{"formula": "B2 MgY", "sg": "Pm-3m", "xc": "PET-OMat-S (machine-learned potential)", "volume per atom [Å³/atom]": 27.4, "lab value": "volume = 27.37 Å³/atom (diffraction)"}
{"formula": "Br1 Cl2 Rb1", "sg": "R-3m", "case": "+2% equibiaxial strain in (0001)", "xc": "DFT-LDA", "remark": "doubtful", "harmonic mean of the directional hole effective masses [mₑ]": 2.307}
{"formula": "Ca1 Ga1 Pd1", "sg": "P2_1/c", "xc": "HISS", "theoretical VBM–CBM gap [eV]": 0.00}
{"formula": "Zr2Co6B", "sg": "Fm-3m", "xc": "SevenNet-0 (machine-learned potential)", "aggregate compressional wave velocity VP [km s⁻¹]": 5.134, "transverse elastic wave velocity in the polycrystal [km s⁻¹]": 2.027, "ΘD (elastic) [K]": 295.7}
{"formula": "Ge4 Se5 Sn1", "sg": "C2/m", "xc": "DFT-LDA", "remark": "doubtful: it includes the strain energy of another functional's geometry", "formation energy per atom [eV atom⁻¹]": -0.30}
{"formula": "Cs2 F6 Ga1 K1", "sg": "Fm-3m", "xc": "r2SCAN meta-GGA", "volume per atom [Å³/atom]": 18.1}
{"formula": "Fe2 N1 S3", "sg": "C2/m", "case": "C2/m site ordering, fraction of unlike pairs = 0%", "xc": "r2SCAN meta-GGA", "net spin moment [Bohr magnetons per atom]": 0.17}
{"formula": "Ag1 Hg2 In1 S4", "sg": "Cm", "xc": "r2SCAN meta-GGA", "strong-absorption edge at α = 10 × 10⁴ cm⁻¹ [eV]": 2.264, "R(589 nm) [%]": 23.12, "refractive index at 589 nm": 2.786, "k (589 nm)": 0.401, "refractive index at 193 nm": 2.190, "k (193 nm)": 1.418}
{"formula": "Al4P3Bi", "sg": "I-42m", "case": "on the lattice of Ga4P3Bi", "xc": "DFT (PBEsol)", "stiffness matrix element C33 [GPa]": 110.4, "stiffness matrix element C44 [GPa]": 50.52, "ν_VRH": 0.286, "aggregate compressional wave velocity VP [km s⁻¹]": 5.835, "transverse elastic wave velocity in the polycrystal [km s⁻¹]": 3.193, "ΘD (elastic) [K]": 375.7}
{"formula": "Mn1 O8 Rh2 S1", "sg": "P2/m", "xc": "DFT (PBEsol)", "remark": "doubtful", "formation energy per atom [eV atom⁻¹]": -1.00}
{"formula": "Mo2SSe3", "sg": "P3m1", "case": "-1.5% biaxial strain in the (0001) plane", "xc": "HSE06@PBE", "theoretical minimum direct energy gap [eV]": 1.773}
{"formula": "Fe5Co2Ni", "sg": "R3m", "case": "+1.2% biaxial strain in the (0001) plane", "xc": "HSE06 hybrid DFT", "D(E) averaged from about 0.2 eV below to about 0.2 eV above EF [states/eV per atom]": 0.249, "spin polarization P close to the Fermi level [%]": -8.05, "maximum spin magnetic moment on a single atom [μ_B]": 3.282}